Relaxed structures from a DFT study of Co on As's site in As2Se3 (C2/m)

They can include metastable forms and reference structures, such as a clean host or a free molecule. Learned potentials proposed many of the starting structures, and made any amorphous part.

A periodic cell (19 As, 1 Co and 30 Se atoms, charge -1, net moment 1 μB), relaxed in DD-RSH-CAM:
50
Lattice="-0.8078 0 9.4708 6.8407 -9.333 0.0162 6.8407 9.333 0.0162" pbc="T T T"
Se 5.019 1.811 0.166
Se 5.027 -5.634 0.33
Se 5.075 -1.87 0.284
Se 11.816 -0.025 0.34
Se 4.989 5.574 0.293
As 2.758 1.788 1.227
As 9.552 -3.76 1.341
As 2.8 -1.828 1.288
As 9.533 -0.017 1.321
As 9.579 3.729 1.335
Se 7.042 0.001 2.728
Se 7.082 3.751 2.737
Se 7.146 -7.485 2.804
Se 7.082 -3.771 2.751
Se 7.141 7.452 2.776
Se 10.254 -1.868 3.204
Se 10.262 1.842 3.241
Se 3.484 -3.768 3.301
Se 3.515 -0.016 3.25
Se 3.503 3.761 3.251
As 8.014 -1.896 4.065
As 1.271 -0.014 4.101
As 8.02 1.864 4.073
As 8.081 5.598 4.135
As 8.128 -5.631 4.161
As 4.754 1.885 5.319
As 4.775 -5.607 5.39
As 4.78 -1.877 5.372
As 11.643 0.001 5.443
As 4.752 5.614 5.375
Se 9.382 -3.701 6.298
Se 9.425 -0.003 6.34
Se 2.559 1.858 6.255
Se 9.425 3.709 6.346
Se 2.607 -1.83 6.386
Se 5.797 -3.737 6.713
Se 5.745 3.738 6.695
Se 5.777 -7.483 6.766
Se 5.608 0.019 6.767
Se 5.753 7.466 6.769
Co 3.394 -0.016 8.043
As 3.428 -3.686 8.224
As 10.17 -1.87 8.185
As 10.185 1.878 8.174
As 3.356 3.689 8.15
Se 7.893 -5.665 9.203
Se 7.872 -1.875 9.206
Se 1.131 -0.035 9.216
Se 7.892 1.891 9.203
Se 7.945 5.628 9.218

A periodic cell (19 As, 1 Co and 30 Se atoms, charge -1, net moment 3 μB), relaxed in DD-RSH-CAM:
50
Lattice="-0.8078 0 9.4708 6.8407 -9.333 0.0162 6.8407 9.333 0.0162" pbc="T T T"
Se 5.058 -1.857 0.249
Se 5.037 1.859 0.221
Se 5.026 -5.627 0.317
Se 11.819 -0.024 0.343
Se 4.999 5.598 0.298
As 9.554 -3.751 1.344
As 2.778 -1.828 1.283
As 9.531 -0.011 1.303
As 2.757 1.814 1.253
As 9.576 3.728 1.334
Se 7.085 -3.772 2.749
Se 7.047 -0.004 2.729
Se 7.09 3.755 2.734
Se 7.15 -7.484 2.811
Se 7.153 7.449 2.789
Se 10.248 -1.86 3.199
Se 10.263 1.838 3.22
Se 3.495 -3.789 3.283
Se 3.524 -0.014 3.254
Se 3.496 3.77 3.263
As 8.015 -1.891 4.072
As 1.288 -0.014 4.119
As 8.023 1.867 4.066
As 8.101 5.594 4.145
As 8.12 -5.622 4.163
As 4.77 -1.889 5.334
As 4.76 1.871 5.324
As 4.776 -5.606 5.382
As 11.655 -0.005 5.441
As 4.754 5.601 5.375
Se 9.39 -3.703 6.304
Se 2.589 -1.871 6.324
Se 9.431 0.002 6.327
Se 2.573 1.843 6.29
Se 9.422 3.693 6.338
Se 5.786 -3.739 6.706
Se 5.651 0.001 6.725
Se 5.745 3.731 6.708
Se 5.769 -7.484 6.768
Se 5.754 7.461 6.773
Co 3.386 -0.015 8.059
As 3.412 -3.699 8.208
As 10.166 -1.87 8.182
As 10.177 1.876 8.176
As 3.375 3.698 8.192
Se 7.891 -5.664 9.214
Se 7.863 -1.888 9.201
Se 7.878 1.892 9.191
Se 7.931 5.637 9.214
Se 1.085 -0.018 9.262

A periodic cell (19 As, 1 Co and 30 Se atoms, charge -4), relaxed in DD-RSH-CAM:
50
Lattice="-0.8078 0 9.4708 6.8407 -9.333 0.0162 6.8407 9.333 0.0162" pbc="T T T"
Se 11.903 -0.011 0.192
Se 5 -5.702 0.29
Se 5.01 5.68 0.298
As 2.822 -1.849 1.239
As 2.828 1.827 1.24
As 9.63 -3.687 1.349
As 9.636 3.627 1.374
As 9.726 -0.005 1.83
Se 7.349 -7.561 2.801
Se 7.343 7.545 2.803
Se 7.065 -3.812 2.911
Se 7.191 -0.011 2.887
Se 7.056 3.792 2.913
Se 3.832 -0.014 3.12
Se 3.619 -3.746 3.235
Se 10.559 -1.837 3.2
Se 10.538 1.833 3.177
Se 3.62 3.718 3.25
As 1.638 -0.012 4.078
As 8.267 -5.656 4.196
As 8.277 5.637 4.192
As 7.687 -1.931 4.411
As 7.662 1.911 4.409
As 5.229 -1.921 5.204
As 5.205 1.888 5.198
As 4.591 -5.648 5.339
As 11.18 -0.029 5.306
As 4.57 5.639 5.302
Se 9.218 -3.784 6.279
Se 9.216 3.771 6.289
Se 9.038 -0.02 6.415
Se 2.411 -1.74 6.511
Se 2.413 1.725 6.518
Se 5.566 -7.504 6.592
Se 5.57 7.505 6.56
Se 5.749 -3.804 6.682
Se 5.731 3.772 6.671
Se 5.533 -0.016 6.804
Co 3.35 -0.009 7.95
As 3.195 -3.548 7.97
As 3.233 3.528 7.957
As 10.089 -1.855 8.31
As 10.089 1.832 8.303
Se 1.26 -0.004 9.162
Se 7.888 -5.684 9.295
Se 7.844 -1.975 9.314
Se 7.841 1.933 9.324
Se 7.874 5.681 9.277
Se 4.219 -1.738 9.46
Se 4.228 1.723 9.452

A periodic cell (19 As, 1 Co and 30 Se atoms, charge -4, net moment 2 μB), relaxed in DD-RSH-CAM:
50
Lattice="-0.8078 0 9.4708 6.8407 -9.333 0.0162 6.8407 9.333 0.0162" pbc="T T T"
Se 5.071 -1.863 0.134
Se 5.039 1.875 0.119
Se 5.012 -5.662 0.251
Se 11.846 -0.006 0.277
Se 5.025 5.69 0.343
As 2.81 -1.841 1.177
As 2.818 1.826 1.265
As 9.604 -3.639 1.402
As 9.661 3.516 1.423
As 9.656 0.004 1.659
Se 7.03 0.009 2.723
Se 7.088 -3.776 2.825
Se 7.074 3.797 2.824
Se 7.319 -7.522 2.933
Se 7.294 7.472 2.897
Se 10.456 1.843 3.078
Se 10.331 -1.797 3.21
Se 3.763 -0.027 3.206
Se 3.635 -3.767 3.321
Se 3.649 3.736 3.297
As 7.62 -1.905 4.207
As 1.557 -0.04 4.159
As 8.344 -5.72 4.34
As 7.432 1.884 4.284
As 8.26 5.609 4.253
As 5.032 1.877 5.125
As 4.971 -1.937 5.175
As 4.708 5.599 5.317
As 4.669 -5.634 5.36
As 11.398 -0.026 5.432
Se 9.33 -3.693 6.229
Se 2.598 -1.854 6.295
Se 9.308 3.712 6.315
Se 9.22 -0.019 6.417
Se 2.282 1.875 6.459
Se 5.797 -3.802 6.622
Se 5.738 3.744 6.638
Se 5.623 -7.522 6.733
Se 5.679 -0.004 6.654
Se 5.682 7.5 6.678
Co 3.395 0.007 7.948
As 3.201 3.573 8
As 3.302 -3.665 8.081
As 10.1 1.824 8.208
As 10.153 -1.884 8.324
Se 7.909 5.79 9.125
Se 7.888 -5.667 9.32
Se 7.864 -1.984 9.275
Se 1.12 0.018 9.277
Se 7.84 1.934 9.283

A periodic cell (20 As and 30 Se atoms), relaxed in HSE06:
50
Lattice="-0.8078 0 9.4708 6.8407 -9.333 0.0162 6.8407 9.333 0.0162" pbc="T T T"
Se 5.017 -5.625 0.328
Se 5.01 -1.823 0.267
Se 11.826 -0.056 0.341
Se 4.961 1.87 0.303
Se 4.994 5.553 0.255
As 2.683 -1.924 1.309
As 9.518 -0.032 1.31
As 2.668 1.834 1.345
As 9.597 3.674 1.351
As 9.408 -3.741 1.473
Se 7.074 0.029 2.72
Se 7.086 3.715 2.712
Se 7.136 7.403 2.696
Se 7.162 -3.714 2.756
Se 7.145 -7.526 2.892
Se 3.457 -3.779 3.176
Se 10.249 -1.852 3.23
Se 3.49 -0.065 3.198
Se 10.28 1.873 3.198
Se 3.502 3.719 3.206
As 8.064 5.556 4.05
As 8.014 -1.854 4.08
As 1.288 -0.084 4.119
As 8.04 1.862 4.06
As 8.246 -5.796 4.319
As 4.755 1.857 5.338
As 4.854 -5.615 5.426
As 4.803 -1.887 5.413
As 4.773 5.584 5.44
As 11.695 -0.026 5.471
Se 2.481 1.851 6.11
Se 9.385 -3.717 6.307
Se 2.591 -1.926 6.301
Se 9.468 0.027 6.295
Se 9.473 3.72 6.343
Se 5.818 -3.744 6.74
Se 5.711 0.038 6.732
Se 5.692 3.686 6.75
Se 5.834 -7.474 6.771
Se 5.763 7.427 6.803
As 3.322 -3.8 8.138
As 10.149 -1.927 8.245
As 10.181 1.809 8.19
As 3.32 -0.074 8.252
As 3.264 3.774 8.254
Se 7.839 -1.884 9.243
Se 1.006 -0.023 9.245
Se 7.902 1.835 9.173
Se 7.901 5.585 9.164
Se 7.803 -5.615 9.307

A periodic cell (20 As and 30 Se atoms), relaxed in DD-RSH-CAM:
50
Lattice="-0.8078 0 9.4708 6.8407 -9.333 0.0162 6.8407 9.333 0.0162" pbc="T T T"
Se 5.102 -1.915 0.205
Se 5.075 1.86 0.246
Se 5.045 -5.628 0.278
Se 5.009 5.594 0.345
Se 11.826 -0.011 0.359
As 2.778 -1.955 1.256
As 2.738 1.905 1.267
As 9.552 3.756 1.298
As 9.555 -3.702 1.368
As 9.554 0.035 1.377
Se 7.229 -7.546 2.8
Se 7.119 -3.774 2.789
Se 7.083 -0.019 2.78
Se 7.143 3.731 2.761
Se 7.226 7.478 2.817
Se 3.542 -3.788 3.204
Se 10.288 -1.875 3.203
Se 10.301 1.803 3.208
Se 3.504 3.746 3.217
Se 3.63 -0.014 3.399
As 8.139 -5.623 4.139
As 8.069 -1.889 4.12
As 8.082 1.858 4.101
As 8.167 5.578 4.125
As 1.342 -0.039 4.208
As 4.659 -1.66 5.155
As 4.78 1.933 5.38
As 4.829 5.62 5.447
As 4.918 -5.646 5.463
As 11.695 -0.03 5.483
Se 9.436 -3.729 6.322
Se 2.572 -1.887 6.269
Se 9.443 -0.042 6.329
Se 2.571 1.888 6.317
Se 9.502 3.666 6.277
Se 5.754 0.042 6.627
Se 5.819 -7.544 6.832
Se 5.749 -3.806 6.812
Se 5.754 3.772 6.83
Se 5.798 7.453 6.817
As 3.532 -3.767 8.088
As 3.387 0.017 8.136
As 10.147 -1.856 8.218
As 10.189 1.856 8.193
As 3.394 3.756 8.2
Se 7.867 -1.909 9.208
Se 1.099 -0.033 9.196
Se 7.885 1.884 9.202
Se 7.882 -5.678 9.275
Se 7.875 5.626 9.283

A periodic cell (19 As, 1 Co and 30 Se atoms, charge -2, net moment 2 μB), relaxed in HSE06:
50
Lattice="-0.8078 0 9.4708 6.8407 -9.333 0.0162 6.8407 9.333 0.0162" pbc="T T T"
Se 5.046 -1.832 0.164
Se 5.039 1.834 0.191
Se 4.972 5.585 0.335
Se 4.996 -5.687 0.354
Se 11.772 -0.001 0.351
As 2.77 1.816 1.195
As 2.805 -1.817 1.294
As 9.57 3.76 1.273
As 9.584 -3.602 1.458
As 9.515 -0.1 1.486
Se 7.011 -3.795 2.811
Se 7.003 -0.007 2.786
Se 7.229 7.474 2.813
Se 7.179 -7.48 2.863
Se 7.092 3.773 2.874
Se 10.251 -1.875 3.099
Se 3.598 -0.029 3.245
Se 3.572 -3.765 3.271
Se 10.254 1.789 3.29
Se 3.512 3.791 3.354
As 1.37 -0.012 4.118
As 8.13 -5.63 4.218
As 7.554 -1.886 4.222
As 8.055 1.924 4.179
As 8.215 5.62 4.195
As 4.717 -5.623 5.331
As 4.988 -1.867 5.254
As 4.775 1.929 5.276
As 4.717 5.601 5.419
As 11.573 -0.007 5.485
Se 9.358 3.698 6.235
Se 2.623 1.817 6.269
Se 9.353 -3.706 6.358
Se 2.582 -1.829 6.424
Se 9.352 -0.05 6.382
Se 5.74 -7.484 6.717
Se 5.759 -3.749 6.674
Se 5.659 0.016 6.708
Se 5.785 3.764 6.662
Se 5.699 7.478 6.823
Co 3.406 0.019 8.006
As 3.326 -3.55 8.059
As 10.119 -1.855 8.177
As 3.342 3.726 8.229
As 10.147 1.861 8.311
Se 7.902 -5.773 9.149
Se 1.142 -0.029 9.245
Se 7.86 1.959 9.213
Se 7.91 5.655 9.239
Se 7.84 -1.907 9.268
